First-principles data

* TiTaRu6 [P4/mmm], neutral Ta-on-Ru antisite (next to 8 Ru and 4 Ti), 32-atom cell, from the pure elements: r2SCAN+SOC (remark: doubtful: it includes the strain energy of another functional's geometry) ΔE_f -0.87 eV
* NbS2 [Cm]: HSE06+D3(BJ) DOS within ~0.4 eV of E_F 0.596 states/eV per atom
* InPd [P6/mmm]: r²SCAN lattice parameter a 5.607 Å, length of lattice vector c 4.477 Å
* Mo3Se2Te6Ti [P3m1]: HISS DOS within ~0.4 eV of E_F 0.104 states/eV per atom
* NiSi3Sr [I4mm], (100) surface plane, 8.3 Å thick film: PBEsol calculated bandgap 0.00 eV
* CuNaS [Cmcm]: HSE06 mean atomic volume 18.0 A^3/atom
* AsNiSc2, (010)-oriented slab, ~9 Å thick, indexed on the ordered crystal's axes, outermost Ni replaced by Pd: r²SCAN vacuum work function 4.03 eV
* GeLa5Rh2 [Fmmm], tin at the germanium position (Sn_Ge), sublattice concentration 1/4: PBEsol ΔE_sub 0.01 eV
* TiNb3 [P4/mmm], Zr substituting for Ti, 1 in 8: PBEsol ΔE_sub 0.23 eV
* Ge2Rh4Zn [P4/mmm], cadmium at the zinc position (Cd_Zn), sublattice concentration 1/4: BEEF-vdW DOS within ~0.4 eV of E_F 0.374 states/eV per atom
* ordered InTe0.5S0.5, selenium at the sulfur position (Se_S) in a sheet, sublattice concentration 1/9: r²SCAN (remark: doubtful) ionization potential (IP) 5.95 eV
* ordered PbS0.125Se0.75Te0.125 [Cmmm], neutral tellurium on the lead site (Te_Pb) (next to 6 Se), supercell of 32 atoms: HSE06 (remark: doubtful) M_tot per cell 0.000 Bohr magnetons, maximum site-projected spin moment 0.000 Bohr magnetons
* Cu2InNi [Cmcm]: PBEsol index of refraction n for 589 nm light 2.415, index of refraction n for 193 nm light 1.202, imaginary part of the refractive index at 193 nm 1.927
* CrH6Na3 [R-3], manganese at the chromium position (Mn_Cr), sublattice concentration 1/7: HSE06 (remark: doubtful: it includes the strain energy of another functional's geometry) ΔE_sub 1.13 eV
* K2PuCl6 [C2/m]: PBEsol formation energy per atom -1.94 eV/atom
* SSeTeY2 [Cm]: TASK calculated bandgap 2.52 eV
* CuO3Si [Pmma], arsenic at the oxygen position (As_O) (2-fold site), sublattice concentration 1/24: rVV10 (remark: not the ground state; doubtful: the moment doesn't fit the electron count, so bands are partly filled on this k-mesh) M_tot per cell 8 Bohr magnetons, maximum site-projected spin moment 0.650 Bohr magnetons
* ordered GaP0.625As0.375 [P1], neutral phosphorus on the arsenic site (P_As) (site 2 of 3), supercell of 32 atoms: r2SCAN50 calculated maximum gap around the Fermi energy 4.062 eV, calculated electronic gap between occupied and empty levels 4.062 eV
* Nb2RuTa2 [C2/m]: rVV10 (remark: doubtful: it includes the strain energy of another functional's geometry) excess enthalpy over a mechanical mixture of R-3m Nb4Ru and R-3m Ta4Ru -37.21 meV/atom
* Co5Fe4HfZr2 [P1]: r²SCAN net spin moment 1.23 μ_B/atom
* AuBi6Pd [R-3]: WC DOS within ~0.4 eV of E_F 0.495 states/eV per atom
* AsFrNa2S4 [I-42m], phosphorus at the sulfur position (P_S), sublattice concentration 1/16: PBEsol calculated electronic gap between occupied and empty levels 0.328 eV
* In2Se4Zn [P-42m], chlorine at the selenium position (Cl_Se), sublattice concentration 1/16: r²SCAN calculated maximum gap around the Fermi energy 1.214 eV, calculated electronic gap between occupied and empty levels 0.000 eV [experimental value: undoped In2Se4Zn (I-4): band gap 1.82 eV]
* Au2RhSc [I-4m2], (100) surface plane, 4.0 Å thick film: BLYP vacuum work function 3.53 eV
* ZrTi3Fe4 [P4/mmm], neutral Fe vacancy, 32-atom cell, from the pure elements: vdW-DF-cx (remark: doubtful: it includes the strain energy of another functional's geometry) ΔE_f 1.65 eV
* Sb6S4Se2Te3 [Cm], sheet, 1 layer: r2SCAN+D3(BJ) formation energy per atom -0.19 eV/atom
* Co2GePSr [I4mm], (100) surface plane, 3.8 Å thick film: r²SCAN vacuum work function 4.35 eV
* ordered In0.125Ga0.875Te0.25Se0.75 [P3m1], neutral native indium interstitial (In_i), 48 atoms per supercell, pure elements as reference: SCAN+rVV10 (remark: doubtful: it includes the strain energy of another functional's geometry) ΔE_f 1.61 eV
* CN5Nb4Ta2 [Pmm2]: r2SCAN+SOC DOS within ~0.4 eV of E_F 0.293 states/eV per atom
* Hf3IrRu2 [P4/mmm]: PBEsol+DMFT largest persistent d-electron local moment in the paramagnet 0.087 Bohr magnetons, largest equal-time local magnetic moment of any d shell 1.462 Bohr magnetons
* ordered Sr0.5Ca1.5SCl2 [Pm]: r2SCAN+D3(BJ) avg. distance from Ca to its 6 NNs 2.802 Å, avg. distance from Sr to its 6 NNs 2.914 Å
* Co3Cu4 [R3m]: MEAM (force field) C44 49.78 GPa, ν_H 0.342, longitudinal sound velocity v_l (polycrystalline) 5.423 km s⁻¹, transverse acoustic velocity v_T in polycrystalline form 2.658 km s⁻¹, θ_D from the mean sound velocity 393.1 K